Computed values

Formula, Space group, Case, Functional, Remark, Cell volume per atom [A^3/atom], observed
Y₃TlZnP₄, "P4̄3m, cubic", "(001) biaxial strain, ε = +0.8%", WC, -, 29, -
WMoSeTe₃, "P3m1, trigonal", "(0001) biaxial strain, ε = -0.5%", rev-vdW-DF2, -, 24, -
SnGePb₃, "R3m, rhombohedral", -, PET-OMat-S (machine-learned potential), -, 38, -
Fe, "Fm3̄m, cubic", -, PBEsol, doubtful, 10, volume = 11.58 Å³/atom (diffraction)
Li5Sb, R32, -, PET-MAD-S 1.6 (machine-learned potential), -, 18, -
ordered Hf₀.₂Zr₀.₈O₂, "R3̄m, rhombohedral", -, MACE-MPA-0 (machine-learned potential), -, 11, -
Nb₂O₅, "Cmmm, orthorhombic", -, PBE, -, 14, Nb2O5 (C2/c): volume = 11.91 Å³/atom (diffraction)
Ta3W2Cr3N4, P4mm, at 4 GPa, PET-OMat-S (machine-learned potential), -, 11, -